crystal  space group  system  theory  result  observed
Cd2Hg4Se3S3  P1  -  HSE06  calculated Eg^dir 0.648 eV  -
Ca2TiO3F2  P4/nmm  -  vdW-DF-C09  calculated Eg^dir 3.120 eV  -
FeC6Sn2N6  P-3  -  HSE06  calculated Eg^dir 4.790 eV  -
BaSnSb2O8  C2/m  -  B3PW91  calculated Eg^dir 3.970 eV  -
AgNa2AsS4  Pmn21  -  HSE06  calculated Eg^dir 2.750 eV  -
AlGaSe2  Cm  -  HSE06+D3  calculated Eg^dir 2.399 eV; orientationally averaged effective hole mass (harmonic average) 0.457 m_0  -
CdHgS2  R3m  biaxial ε∥ = -0.75%, (10-10) plane  HSE06  calculated Eg^dir 1.071 eV; strain energy 0.751 meV/atom; average in-plane stress (tensile positive) -0.619 GPa  -
InBr  Cmcm  -3% biaxial strain in the (010) plane  LDA  calculated Eg^dir 0.906 eV  unstrained InBr (Cmcm): smallest direct gap = 2.33 eV (2 K, polarised reflection)
AgIn3As2Te2  P-4m2  strained +2.25% in shear between [001] and [100]  PBE0  calculated Eg^dir 0.771 eV  -
CdGeGa2O5  P3m1  -  TASK  calculated Eg^dir 2.264 eV  -
Cs2BaCd2Se4  C2/m  -  B3LYP  calculated Eg^dir 2.761 eV  -
scheelite-type PbWO4  I41/a  -  HISS  calculated Eg^dir 4.917 eV  band gap = 3.9 eV (scheelite)